* ordered Sn0.5Ge0.5Ga2Se4 (R3m), on the lattice of SnGeIn4Se8: GGA-PBEsol density of states within about 0.4 eV of the Fermi energy 0.383 states/eV per atom
* MgGeTe2 (P4/mmm): vdW-DF-cx V/N 26.9 Å3/atom
* Ni3Ca2 (P-3m1): HSE06 bulk modulus K 41 GPa
* Hf2PbSrO6 (Imm2), +0.75% biaxial strain in the (100) plane: HSE06 calculated Eg 4.72 eV
* C3H3N7S3 (P-1): HISS calculated minimum direct energy gap 2.154 eV
* AgCsF3 (I4/mcm): r2SCAN+rVV10 density of states within about 0.4 eV of the Fermi energy 0.251 states/eV per atom
* Ca3SiO (Pnma), -2.25% uniaxial strain along [100]: r²SCAN V/N 20.6 Å3/atom; vs measured: unstrained Ca3SiO (Pnma): volume = 20.98 Å³/atom (diffraction)
* Ni6Rh2Mn (C2/m): r²SCAN magnetic moment per atom 1.07 Bohr magnetons per atom
* wurtzite CdO, started as wurtzite: M05 calculated minimum direct energy gap 2.329 eV; vs measured: CdO (rocksalt, Fm-3m): smallest direct gap = 2.3 eV (optical band gap)
* W6Nb7O30 (P3): BLYP density of states within about 0.4 eV of the Fermi energy 0.503 states/eV per atom
* ZnKRbSe (F-43m), on the lattice of RbKZnTe: AM05+U calculated Eg 1.67 eV
* ordered Ta0.5Nb0.5Co2 (P-3m1): r2SCAN+rVV10 density of states within about 0.4 eV of the Fermi energy 1.191 states/eV per atom, spin polarization near the Fermi level -16.00 %, maximum spin magnetic moment on a single atom 1.772 Bohr magnetons